| Formula | Space group | Case | measured | Method | Remark | Result |
|---|---|---|---|---|---|---|
| Li2AuIn | F-43m, no. 216 | - | a = 6.466 Å (diffraction) | PBEsol | - | a-axis lattice constant 6.4356 Å |
| freestanding (001)-oriented tetragonal ZrO2 (P42/nmc) thin film with a thickness of 6 cation layers | - | planes indexed in a 3.6 × 3.6 × 5.2 Å lattice, strained by +1.5% along both in-plane axes, bare surfaces | - | LDA on r2SCAN+rVV10 geometries | not checked against measurements; it may have no barrier to the lower form; only metastable | surface energy σ (mean of both faces, relative to the equally strained crystal) 1.6 J m-2; energy difference ΔE relative to the undeformed monoclinic (P21/c) bulk crystal 557.2 meV per cation; magnitude of the vacuum-level offset between the two faces 0.00 eV |
| loss of one H atom from adsorbed SiHCl to the surface, forming SiCl* and H*, on Si-terminated CoSi2(111) | - | - | - | rev-vdW-DF2 | - | breaking Si-H bond distance at the TS 1.97 Å; transition-state imaginary-mode wavenumber with immobile slab atoms, sign dropped 952 cm-1; net Bader charge on the adsorbate in the activated complex -0.25 e; zero-point vibrational energy correction to the forward reaction barrier -0.10 eV |
| amorphous In-Ga-Zn oxide (In:Ga:Zn = 5:1:3) | - | metal with the most spin at an O vacancy (charge +1) | - | HSE06 on r2SCAN geometries | not checked against measurements; a learned potential made the glass; this method's Ga and In couplings were 30 to 70% too small in two measured radicals; the isotropic part lacks core polarization; such forms are almost never the stable ones; most sites may ionize in a larger cell; some sites aren't minima in HSE06; some sites ionize in HSE06 | isotropic ¹¹⁵In hyperfine coupling (mean over 7 sites where that is In) 2645 MHz; lowest ¹¹⁵In Fermi contact hyperfine coupling over 7 sites where the metal in question is In 863 MHz; isotropic ¹¹⁵In HFCC (maximum over 7 sites with In as that atom) 4430 MHz; scatter (1σ) of the isotropic ¹¹⁵In hyperfine coupling (over 7 sites where that is In) 1360 MHz; isotropic ¹¹⁵In hyperfine coupling (mean over the 4 sites where it's bonded to 4 O) 2726 MHz; isotropic ¹¹⁵In hyperfine coupling (mean over the 3 sites where it's bonded to 5 O) 2538 MHz |